Crystal	Symmetry	System	Functional	Remark	Result	experimental value
orthorhombic GeSi7	Cmm2	-	GFN1-xTB (tight binding)	-	average volume per atom 23.4 Å3/atom	-
CsCl-type LiPd	Pm-3m	-	GGA-PBE	-	formation energy from the elements -0.41 eV/atom	-
orthorhombic SiGe	Pmma	-1.6% uniaxial strain parallel to [001]	Tersoff (force field)	-	min. optical phonon freq. at Γ (imag. as negative) 177.7 cm-1	-
hexagonal-diamond Ge	P6_3/mmc	-1% uniaxial strain parallel to [11-20]	GGA-PBEsol	without LO-TO splitting	highest-frequency Γ mode without LO–TO splitting 293 cm-1	unstrained Ge (4-layer polytype, P63/mmc): highest zone-centre phonon 299 cm⁻¹ (powder, Raman)
orthorhombic ZrTi7Si8	Pmmm	-	vdW-DF2	-	average volume per atom 16.2 Å3/atom	-
tetragonal Co2HfGa2	I4/mmm	-	GGA-PBEsol	-	DOS within ~0.2 eV of E_F 0.528 states/eV per atom	-
trigonal InAl2Bi3	P3m1	-	GGA-PBEsol	-	min. optical phonon freq. at Γ (imag. as negative) 24.40 cm-1	-
cubic perovskite AlBiO3	-	10 GPa	r²SCAN+SOC	-	average volume per atom 10.2 Å3/atom	-
tetragonal Cu2CdTiSe4	I-42m	-	r²SCAN	doubtful	harmonic average of the effective mass of holes over crystal directions 0.710 mₑ	-
monoclinic AlB2N2P	Cm	-	mBJ	-	computed band gap 1.24 eV	-
monoclinic Al5PAs4	Cm	-	HSE06@PBE	-	computed minimum direct energy gap 2.627 eV	-
Ga4AlP5	R3m	-	GFN1-xTB (tight binding)	-	B_0 69 GPa	-